Computed values

Co2RbF6 (space group F-43m), transition: Curie by r2SCAN+U fit to orders, Monte Carlo => Curie point from a fit to magnetic orderings 278 K
NiLi3F6 (space group C2/m) by r2SCAN+U => magnetic moment per atom 0.00 μ_B/atom
Cs2TlTaS4 (space group Aem2) by r2SCAN+rVV10 => mass per unit volume 4.88 g/cc, E_coh 4.34 eV per atom
Ag5PS4Cl2 (space group Amm2) by DFT-r2SCAN => enthalpy of formation -0.40 eV per atom
Fe2CoGeO6 (space group R3) by r2SCAN+U => mean atomic volume 10.0 Å³/atom
Hf2SrBa2O7 (space group I4/mmm) by PBE0 => mean atomic volume 15.5 Å³/atom
elpasolite CrNaRb2F6, element: Cr by r2SCAN+U+V => average linear-response Hubbard U (r2SCAN) 5.24 eV, metal–ligand ⟨V⟩ (LR, r2SCAN) 2.28 eV
La3IrSi (space group Pmc21) by DFT-PBE => computed energy band gap 0.00 eV
BiSeBr (space group Pnma) by r2SCAN+rVV10 => enthalpy of formation -0.63 eV per atom
InTl3RbF7 (space group P1) by DFT-HSE06 => magnetic moment per atom 0.00 μ_B/atom
Te2I (ditellurium iodide) (space group P4/mmm) by r2SCAN+rVV10 => enthalpy of formation 0.08 eV per atom
antifluorite Rb2S (space group Fm-3m) by G0W0 with the Bethe-Salpeter equation (from r2SCAN) => energy of the lowest-lying direct excitonic state at the G₀W₀+BSE level 3.61 eV, computed E_b of the optical-gap exciton 0.63 eV
Co3Sb4O6F6 (space group I-43m) by DFT-r2SCAN => mean atomic volume 14.4 Å³/atom [measured: volume 14.38 Å³/atom (293 K, diffraction)]
NaV3B2O12C2 (space group P-1) by DFT-r2SCAN => computed energy band gap 0.22 eV
Cu2O(SO4) (copper(II) oxysulfate) (space group Fddd) by DFT-r2SCAN => maximum altermagnetic spin splitting 0.38 eV, mean altermagnetic band splitting 0.058 eV, energy gain of the most stable altermagnetic configuration over the lowest non-altermagnetic one 4.3 meV per magnetic atom
GaCuSi2P4 (space group I-42m) by HSE06+D3 => computed energy band gap 1.18 eV
chalcopyrite CuTlSe2 by DFT-PBE => computed energy band gap 0.00 eV
LiZnPS4 (lithium zinc thiophosphate) (space group P-42c), start: r²SCAN by G0W0@r2SCAN => minimum direct gap from r²SCAN-based G₀W₀ 4.77 eV, ΔE_g (direct minus fundamental, G0W0 from r²SCAN) 0.31 eV
Cs11Ni9O20 (space group P1) by DFT-r2SCAN => mass per unit volume 4.21 g/cc, energy relative to competing phases 43 meV/atom, E_coh 3.92 eV per atom
LuTeI (space group R3m) by r2SCAN+rVV10 => enthalpy of formation -1.50 eV per atom
TlSr (space group Pm-3m) by DFT-r2SCAN => mass per unit volume 7.22 g/cc, E_coh 2.46 eV per atom, DOS at the Fermi level 0.52 per eV per atom
CuZrSi2 (space group P4/nmm) by DFT-PBE => computed energy band gap 0.00 eV
Zr4VGaSb2 (space group I4/mcm) by DFT-PBE => magnetic moment per atom 0.00 μ_B/atom
PtTiSi (space group F-43m) by r2SCAN+rVV10 => mean atomic volume 16.7 Å³/atom